First-principles data

chromous chloride (CrCl<sub>2</sub>) in Pnn2 / DFT-PBE / calculated band gap 0.35 eV
TaSbO<sub>5</sub> in Cmcm / DFT-PBEsol / lattice constant a 7.475 Å / b 9.257 Å / unit cell dimension c 7.466 Å / calculated density 4.920 g/cc / mean NN distance 1.896 Å
Ru<sub>4</sub>GeSi<sub>3</sub> in R3 / DFT-r2SCAN (remark: doubtful: the gap is so narrow that the bands may be inverted) / electron effective mass m* 1.16 m0
β-Si3N4 in P63/m, -2.25% biaxial strain in the (10-10) plane / DFT-PBEsol / average volume per atom 10.2 A^3/atom; vs observed: unstrained Si3N4 (P63/m): volume = 10.42 Å³/atom (diffraction)
SiO2 in P6222, at 6 GPa / PBE+D3 / enthalpy difference with respect to the I4/mmm structure -165.1 meV/atom
NiFeCo in I4mm / DFT-PBE / magnetic moment 1.65 μ_B/atom; vs observed: Fe0.3333Co0.3333Ni0.3333 (alloy, Fm-3m): saturation moment per atom = 1.7 μB (5 K, SQUID magnetometry)
Ge<sub>2</sub>BiSb<sub>3</sub>Te<sub>8</sub> in Cm, at a pressure of 4.5 GPa / DFT-PBE / average volume per atom 28.3 A^3/atom
HfTiN<sub>2</sub> in Pmmn, -1.5% equibiaxial strain in (001) / PET-OMat-S (machine-learned potential) / strain energy per atom 7.861 meV/atom / mean in-plane stress (negative in compression) -7.973 GPa